Simulation summary

ReNi2 (Cmcm) / r2SCAN meta-GGA / crystallographic density Dx: 14.29 g/cc / mean NN distance: 2.502 angstrom / length of lattice vector a: 7.583 angstrom / length of lattice vector b: 4.425 angstrom / length of lattice vector c: 4.205 angstrom / mean distance d_avg of the 12 nearest atoms from the Re site: 2.559 angstrom
CoAg3C6N6 (P-31m, trigonal) / DFT-LDA (remark: doubtful: it relaxed to a cell whose proportions differ from the given one's by over 8%) / static dielectric constant ε0: 5.1
CuNb2Sb3 (P-4m2, tetragonal), uniaxial [001] strain of +1.5% / DFT (PBEsol) / volume per atom: 19.4 Å³ per atom
HfSnSe2Te2 (C2/m, monoclinic) / rev-vdW-DF2 / D(E) averaged from about 0.2 eV below to about 0.2 eV above EF: 0.500 states/eV per atom
B2 RuAl (Pm-3m), +1.5% shear strain between [001] and [110] / r2SCAN meta-GGA / lowest zone-center optical phonon frequency (negative if imaginary): 313.5 1/cm
Pt4NiAu (P4/mmm, tetragonal) / DFT (PBEsol) / B0: 251 GPa
zinc molybdate (P21/c, monoclinic), ε_biax = -1.5% in the (001) plane / DFT-LDA / calculated Eg (direct): 4.222 eV [experiment: unstrained ZnMoO4 (wolframite, P2/c): band gap = 3.22 eV]
SrO2 (Immm) / PBEsol+D3(BJ) / volume per atom: 14.6 Å³ per atom [experiment: SrO2 (I4/mmm): volume = 13.76 Å³/atom (diffraction)]
Na2CuSnCl6 (R3, rhombohedral) / HSE06 hybrid DFT / D(E) averaged from about 0.2 eV below to about 0.2 eV above EF: 0.202 states/eV per atom
Li2NaTaS4 (P-42m, tetragonal), biaxially strained by +4.5% in the (001) plane, cell otherwise fixed / evGW@r2SCAN / calculated Eg (direct): 6.851 eV
2H-tin disulfide, ε_biax = -1.5% in the (0001) plane / DFT-LDA / strain energy per atom: 4.904 meV/atom / average in-plane stress (tensile positive): -2.447 GPa
CoCuSn4 (P4/mmm) / HSE06 hybrid DFT / lowest zone-center optical phonon frequency (negative if imaginary): 69.32 1/cm
Ba2N2Te (C2/m, monoclinic) / MACE-MPA-0 (machine-learned potential) / G_VRH: 11.72 GPa / modulus of elasticity (Hill average): 31.08 GPa / νH: 0.326 / longitudinal acoustic velocity (polycrystalline average): 3.057 km s⁻¹ / transverse wave speed cT in a polycrystalline solid: 1.554 km s⁻¹ / Debye temperature from elastic constants: 167.9 K
Ni4Zn3Al (I4/mmm, tetragonal) / HSE06 hybrid DFT / calculated energy gap: 0.00 eV
Cs2O8IBr (I-4m2, tetragonal) / HSE06 hybrid DFT / volume per atom: 22.3 Å³ per atom
ZrRuPtZn (Pmmm, orthorhombic) / WC / calculated energy gap: 0.00 eV
Sr9Te2Se (C2/m, monoclinic), constrained to the Ba9Te2Se lattice / DFT (PBEsol) / D(E) averaged from about 0.4 eV below to about 0.4 eV above EF: 1.015 states/eV per atom
TlScF6 (R-3, rhombohedral), under 5 GPa pressure / HSE06 hybrid DFT / calculated Eg (direct): 6.379 eV
ScGaN2 (R3m, rhombohedral) / optB88-vdW / calculated energy gap: 2.10 eV
NbWSe2Te2 (P-6m2, hexagonal) / optB88-vdW (remark: without LO-TO splitting) / top zone-centre optical mode: 272 1/cm
TiRuNiAl (F-43m, cubic) / r2SCAN+SOC / D(E) averaged from about 0.2 eV below to about 0.2 eV above EF: 0.713 states/eV per atom
LuSc2InN4 (I4/mmm) / PET-OMAD-S (machine-learned potential) (remark: without LO-TO splitting) / top zone-centre optical mode: 518 1/cm
SnSbAsO6 (P312, trigonal) / HISS / calculated energy gap: 3.48 eV
InAlN2 (R-3m, rhombohedral), under 10 GPa pressure / DD-PBE0 / calculated Eg (direct): 3.748 eV [experiment: Al0.5In0.5N (alloy, wurtzite, P63mc): optical gap = 2.56 eV (film, sputtered on sapphire, degenerate n-type 10^20-10^21 cm-3, Burstein-Moss shifted)]
Ti2Rh2BiAs (P-4m2, tetragonal) / PET-OMAD-S (machine-learned potential) / elastic stiffness coefficient c44: 54.12 GPa / νH: 0.337 / longitudinal acoustic velocity (polycrystalline average): 4.981 km s⁻¹ / transverse wave speed cT in a polycrystalline solid: 2.470 km s⁻¹ / Debye temperature from elastic constants: 314.3 K
Na3VH6 (R-3, rhombohedral) / HSE06 hybrid DFT (remark: doubtful: the run may have ended in a false, metastable or unconverged electronic or spin state) / enthalpy of formation: -0.16 eV atom⁻¹
ScAg3As2O8 (C2/m, monoclinic), uniaxial [010] strain of +1% / DFT (PBEsol) / strain energy per atom: 0.462 meV/atom / tension-positive uniaxial stress: 1.127 GPa
Al2NiSi (P63/mmc), on the lattice of Mg2NiSi / DFT (PBEsol) / D(E) averaged from about 0.2 eV below to about 0.2 eV above EF: 0.667 states/eV per atom
Mg3Pd4Al2 (P-3m1, trigonal) / HSE06 hybrid DFT / D(E) averaged from about 0.2 eV below to about 0.2 eV above EF: 0.303 states/eV per atom
EuLaPd2Sb2 (P-3m1, trigonal) / PBEsol+U / D(E) averaged from about 0.2 eV below to about 0.2 eV above EF: 0.477 states/eV per atom / near-EF spin polarization: 9.41 % / largest local magnetic moment (spin contribution): 6.729 μ_B
Cd2Hg2SSe2Te (C2, monoclinic) / DFT (PBEsol) / enthalpy of formation: -0.35 eV atom⁻¹
C5H3ClN2O2 (P1, triclinic), under 6 GPa pressure / DFT-LDA / volume per atom: 8.6 Å³ per atom [experiment: C5H3ClN2O2 (P1) at ambient pressure: volume = 11.50 Å³/atom (100 K, diffraction)]